{"formula": "C5H13Cl3N2Cd", "sg": "P21", "case": "on the lattice of C5H13Cl3N2Zn", "xc": "DD-r2SCANH", "computed smallest direct gap [eV]": 7.896}
{"formula": "monoclinic Ge5Se2I6", "sg": "C2/m, no. 12", "xc": "DFT-LDA", "computed smallest direct gap [eV]": 1.280}
{"formula": "monoclinic ThZrTiO6", "sg": "Cm, no. 8", "case": "+1.6% uniaxial deformation along [100]", "xc": "HSE06 hybrid DFT", "computed smallest direct gap [eV]": 5.131, "hole mass (harmonic mean over directions) [m_e]": 1.436, "energy relative to the unstrained cell [meV/atom]": 1.866, "uniaxial stress, positive in tension [GPa]": 2.746}
{"formula": "orthorhombic Se", "sg": "C2221, no. 20", "case": "-0.5% uniaxial deformation along [100]", "experimental value": "unstrained Se (P3221): smallest direct gap = 1.95 eV (at an unstated temperature)", "xc": "GW (G0W0 from PBE)", "computed smallest direct gap [eV]": 1.893}
{"formula": "cubic ordered Mg0.25Zn0.75Po", "sg": "P-43m, no. 215", "xc": "HISS", "computed smallest direct gap [eV]": 1.062, "hole mass (harmonic mean over directions) [m_e]": 0.141, "shear modulus (Hill average) [GPa]": 18.08, "Young's modulus (Hill average) [GPa]": 47.28, "elastic constant C11 [GPa]": 56.73, "elastic constant C12 [GPa]": 33.18}
{"formula": "monoclinic ordered Y3Sc0.5Al0.5N4", "sg": "P2/m, no. 10", "xc": "SOGGA11-X", "computed smallest direct gap [eV]": 2.885, "median energy of the optical transitions [eV]": 8.525}
{"formula": "N3Cl", "sg": "Cmc21", "xc": "HSE06+D3", "computed smallest direct gap [eV]": 3.928}
{"formula": "monoclinic Pb2Zr3O8", "sg": "C2/m, no. 12", "xc": "optPBE-vdW", "computed smallest direct gap [eV]": 3.432}
{"formula": "alpha-WCl6", "case": "shear strain of +2.25% between the [1-100] and [11-20] directions", "xc": "N12-SX", "computed smallest direct gap [eV]": 2.956}
{"formula": "trigonal Al3B3N3SbP2", "sg": "P31m, no. 157", "case": "-0.75% (0001) biaxial strain", "xc": "DD-r2SCANH", "computed smallest direct gap [eV]": 1.485, "median energy of the optical transitions [eV]": 6.571}
{"formula": "rhombohedral GaAl4N2P3", "sg": "R3m, no. 160", "case": "(10-10) biaxial strain, ε∥ = +1.6%, ε⊥ = 0", "xc": "HSE06 hybrid DFT", "computed smallest direct gap [eV]": 0.185}
{"formula": "Ga5P2AsSb2", "sg": "I-4m2", "case": "-1% biaxial strain in the (001) plane", "xc": "HSE06 hybrid DFT", "computed smallest direct gap [eV]": 1.067}
{"formula": "monoclinic ordered Cd0.2Zn0.8Se0.6Te0.4", "sg": "Cm, no. 8", "case": "-0.8% (001) biaxial strain", "xc": "vdW-DF3-opt2", "computed smallest direct gap [eV]": 0.515}
{"formula": "moganite (SiO2)", "experimental value": "SiO2 (P42/mnm): optical gap = 8.75 eV (single crystal, 290 K, optical absorption threshold)", "xc": "DD-r2SCANH", "computed smallest direct gap [eV]": 10.54}
{"formula": "tetragonal ordered Ba0.25Sr0.75ZrO3", "sg": "P-42m, no. 111", "case": "+1% (001) biaxial strain", "xc": "rev-vdW-DF2", "computed smallest direct gap [eV]": 3.587}
{"formula": "tetragonal AgYF4", "sg": "P4/mmm, no. 123", "xc": "HSE06 hybrid DFT", "computed smallest direct gap [eV]": 4.793, "median energy of the optical transitions [eV]": 14.11}
{"formula": "monoclinic C7H6N2", "sg": "P21, no. 4", "case": "1.5 GPa", "xc": "HSE06+D3", "computed smallest direct gap [eV]": 4.450}
{"formula": "trigonal Sn3Pt2S7Se3", "sg": "P3m1, no. 156", "xc": "DFT-LDA", "computed smallest direct gap [eV]": 0.763}
{"formula": "orthorhombic ordered Cs2SrCl2I0.5Br1.5", "sg": "Amm2, no. 38", "xc": "DD-RSH-CAM", "computed smallest direct gap [eV]": 7.007, "median energy of the optical transitions [eV]": 12.19}
{"formula": "Zr3Sn2S3Se7", "sg": "P3m1", "xc": "M06-HF", "computed smallest direct gap [eV]": 6.179}
{"formula": "tetragonal HfSnO4", "sg": "I-4m2, no. 119", "xc": "r2SCAN+rVV10", "computed smallest direct gap [eV]": 4.120}
{"formula": "CO2 phase III", "case": "4 GPa", "xc": "DD-r2SCANH", "computed smallest direct gap [eV]": 12.57}
{"formula": "C3H6WN2O6", "sg": "P21/m", "xc": "r2SCAN+rVV10", "computed smallest direct gap [eV]": 3.765}
{"formula": "rhombohedral ZnIn2GeO6", "sg": "R3, no. 146", "xc": "r2SCAN meta-GGA", "computed smallest direct gap [eV]": 2.229}
{"formula": "In2Al2P3Sb", "sg": "R3m", "xc": "HSE06 hybrid DFT", "computed smallest direct gap [eV]": 0.326}
{"formula": "rhombohedral YIn5AlN7", "sg": "R3m, no. 160", "xc": "evGW0@r2SCAN", "computed smallest direct gap [eV]": 1.338}
{"formula": "trigonal BaBe2ZnB2O6F2", "sg": "P-3, no. 147", "case": "4 GPa", "xc": "HSE06 hybrid DFT", "computed smallest direct gap [eV]": 7.735}
{"formula": "rhombohedral SrPdH6", "sg": "R-3m, no. 166", "case": "in the SrNiH6 lattice", "xc": "DSH", "computed smallest direct gap [eV]": 3.544, "median energy of the optical transitions [eV]": 6.214}
{"formula": "monoclinic Ba2Ag2ZrSe4S", "sg": "Cm, no. 8", "xc": "HSE06 hybrid DFT", "computed smallest direct gap [eV]": 1.273}
{"formula": "orthorhombic AuCuS", "sg": "Cmcm, no. 63", "xc": "HSE06 hybrid DFT", "computed smallest direct gap [eV]": 1.288}
{"formula": "tetragonal ordered Mg0.2Cd0.4Hg0.4Se", "sg": "I-4m2, no. 119", "case": "(001) biaxial strain, ε∥ = +1.6%, ε⊥ = 0", "xc": "DFT (PBEsol)", "remark": "doubtful: the gap is so narrow that the bands may be crossed or inverted", "computed smallest direct gap [eV]": 0.049}
{"formula": "monoclinic Ba2SOCl2", "sg": "C2, no. 5", "xc": "PBEsol+D3", "computed smallest direct gap [eV]": 2.143}